Calculated properties

formula & symmetry & system & expt. & functional & remark & result \\
\hline
AgIn3 & No. 123 & - & - & DFT (PBEsol) & doubtful & near-Fermi-level density of states (DOS, window half-width ≈ 0.2 eV) 0.350 states/eV per atom \\
PtCoO2 delafossite & - & - & - & AM05 & - & near-Fermi-level density of states (DOS, window half-width ≈ 0.2 eV) 0.199 states/eV per atom; avg. Fermi velocity vF 5.591 10⁵ m/s \\
TaAlW6 & No. 123 & - & - & WC & doubtful & near-Fermi-level density of states (DOS, window half-width ≈ 0.2 eV) 0.743 states/eV per atom \\
Y3PtNi2 & No. 123 & - & - & BEEF-vdW & - & near-Fermi-level density of states (DOS, window half-width ≈ 0.2 eV) 0.670 states/eV per atom \\
SnBi3 & No. 166 & - & - & DFT (PBEsol) & - & near-Fermi-level density of states (DOS, window half-width ≈ 0.2 eV) 0.538 states/eV per atom \\
Co2PtNi & No. 139 & - & - & HISS & - & near-Fermi-level density of states (DOS, window half-width ≈ 0.2 eV) 0.420 states/eV per atom; degree of spin polarisation around EF -55.29 %; maximum atom-resolved spin moment 2.461 μB \\
4H-Ag & - & - & - & TPSS & - & near-Fermi-level density of states (DOS, window half-width ≈ 0.2 eV) 0.277 states/eV per atom; avg. Fermi velocity vF 13.59 10⁵ m/s \\
Sr4PtPd & No. 12 & on the lattice of Ba4PtPd & - & hybrid DFT (HSE06) & - & near-Fermi-level density of states (DOS, window half-width ≈ 0.2 eV) 0.356 states/eV per atom \\
CaAgCuSi2 & No. 119 & at 1.5 GPa & - & r²SCAN-L & - & near-Fermi-level density of states (DOS, window half-width ≈ 0.2 eV) 0.281 states/eV per atom \\
WSi2 & No. 70 & - & - & hybrid DFT (HSE06) & - & near-Fermi-level density of states (DOS, window half-width ≈ 0.2 eV) 0.160 states/eV per atom \\
TaOs3 & No. 221 & - & - & DFT-LDA & - & near-Fermi-level density of states (DOS, window half-width ≈ 0.2 eV) 0.969 states/eV per atom; avg. Fermi velocity vF 5.079 10⁵ m/s \\
B2 CoGa & Pm-3m & +2% uniaxial strain along [001], other dimensions held & - & DFT (r2SCAN) & doubtful: the average over energy may be far from the value at the Fermi level itself, and can even change the other way & near-Fermi-level density of states (DOS, window half-width ≈ 0.2 eV) 0.618 states/eV per atom; avg. Fermi velocity vF 2.656 10⁵ m/s \\
Pb2TiNbO6 & No. 123 & +2% biaxial strain in the (001) plane, other dimensions held & - & DFT (r2SCAN) & - & near-Fermi-level density of states (DOS, window half-width ≈ 0.2 eV) 0.261 states/eV per atom; strain energy per atom 13.73 meV atom⁻¹; mean biaxial stress (tension positive) 8.094 GPa \\
NbMo2Cu & No. 40 & - & - & vdW-DF-cx & - & near-Fermi-level density of states (DOS, window half-width ≈ 0.2 eV) 1.028 states/eV per atom \\
CaTi2Ir2 & I4/mmm & - & - & r²SCAN+SOC & - & near-Fermi-level density of states (DOS, window half-width ≈ 0.2 eV) 0.682 states/eV per atom \\
Ti2CSi MAX phase & - & - & - & SCAN & doubtful & near-Fermi-level density of states (DOS, window half-width ≈ 0.2 eV) 0.374 states/eV per atom \\
TaNbRu6 & No. 123 & - & - & r²SCAN+SOC & - & near-Fermi-level density of states (DOS, window half-width ≈ 0.2 eV) 1.097 states/eV per atom \\
La2Au3Cu & No. 25 & - & - & DFT (r2SCAN) & - & near-Fermi-level density of states (DOS, window half-width ≈ 0.2 eV) 0.672 states/eV per atom; intraband plasma frequency ωp (isotropic average) 4.667 eV; direction-averaged ρλ 13.42 10⁻¹⁶ Ω m² \\
FeB & No. 63 & +2.4% biaxial strain in the (001) plane, other dimensions held & unstrained FeB (Pnma): ordered moment 1.1 μB (for Fe, 4 K, magnetisation) & WC & - & near-Fermi-level density of states (DOS, window half-width ≈ 0.2 eV) 0.705 states/eV per atom; avg. Fermi velocity vF 3.018 10⁵ m/s; degree of spin polarisation around EF -45.74 %; maximum atom-resolved spin moment 1.677 μB \\
NbTi & No. 65 & on the lattice of NbAl & - & DFT (r2SCAN) & - & near-Fermi-level density of states (DOS, window half-width ≈ 0.2 eV) 1.551 states/eV per atom; avg. Fermi velocity vF 3.759 10⁵ m/s; intraband plasma frequency ωp (isotropic average) 6.767 eV; direction-averaged ρλ 4.936 10⁻¹⁶ Ω m² \\
ZrC2 & No. 191 & - & - & N12-SX & - & near-Fermi-level density of states (DOS, window half-width ≈ 0.2 eV) 0.237 states/eV per atom; avg. Fermi velocity vF 10.02 10⁵ m/s \\
AgCu & No. 166 & - & - & optPBE-vdW & - & near-Fermi-level density of states (DOS, window half-width ≈ 0.2 eV) 0.294 states/eV per atom; avg. Fermi velocity vF 12.23 10⁵ m/s; intraband plasma frequency ωp (isotropic average) 8.769 eV; bare in-plane plasma frequency ωp,ab 8.812 eV; Drude plasma energy ħω_p along the c axis 8.682 eV; direction-averaged ρλ 7.971 10⁻¹⁶ Ω m² \\
Sc2Ag3 & No. 139 & at 7.5 GPa & - & mBEEF & - & near-Fermi-level density of states (DOS, window half-width ≈ 0.2 eV) 0.560 states/eV per atom \\
VRh3Ga2 & No. 123 & - & - & DFT-LDA & - & near-Fermi-level density of states (DOS, window half-width ≈ 0.2 eV) 0.507 states/eV per atom \\
MoB3 & No. 166 & +2.4% biaxial strain in the (0001) plane & - & SCAN & - & near-Fermi-level density of states (DOS, window half-width ≈ 0.2 eV) 0.111 states/eV per atom \\
WRu3 & No. 221 & - & - & SCAN & - & near-Fermi-level density of states (DOS, window half-width ≈ 0.2 eV) 0.813 states/eV per atom; avg. Fermi velocity vF 5.231 10⁵ m/s \\
Ta2Co & No. 140 & - & - & DFT (r2SCAN) & - & near-Fermi-level density of states (DOS, window half-width ≈ 0.2 eV) 0.833 states/eV per atom; intraband plasma frequency ωp (isotropic average) 3.700 eV; bare in-plane plasma frequency ωp,ab 3.769 eV; Drude plasma energy ħω_p along the c axis 3.558 eV; direction-averaged ρλ 12.23 10⁻¹⁶ Ω m²; basal-plane resistivity scaling figure of merit (ρ0λ) 12.01 10⁻¹⁶ Ω m² \\
LaInGaSn & No. 47 & - & - & DFT (PBEsol) & - & near-Fermi-level density of states (DOS, window half-width ≈ 0.2 eV) 0.487 states/eV per atom; shear modulus (VRH average) 34.65 GPa; isotropic Young's modulus in the Voigt–Reuss–Hill (VRH) scheme 87.90 GPa; intraband plasma frequency ωp (isotropic average) 5.895 eV; direction-averaged ρλ 13.12 10⁻¹⁶ Ω m²; Hill-averaged Poisson ratio 0.269 \\
LaRu2Al2B & P4/mmm & - & - & PBEsol+SOC & - & near-Fermi-level density of states (DOS, window half-width ≈ 0.2 eV) 0.356 states/eV per atom \\
Cu3Co & No. 166 & - & - & DFT (r2SCAN) & - & near-Fermi-level density of states (DOS, window half-width ≈ 0.2 eV) 0.537 states/eV per atom; avg. Fermi velocity vF 5.415 10⁵ m/s; degree of spin polarisation around EF -43.89 %; maximum atom-resolved spin moment 1.907 μB \\
LuCoIrGe2 & I-4m2 & on the lattice of LaCoIrGe2 & - & DFT (PBEsol) & - & near-Fermi-level density of states (DOS, window half-width ≈ 0.2 eV) 0.485 states/eV per atom \\
Y3Si2 & No. 127 & on the lattice of Sc3Si2 & - & BEEF-vdW & - & near-Fermi-level density of states (DOS, window half-width ≈ 0.2 eV) 0.799 states/eV per atom \\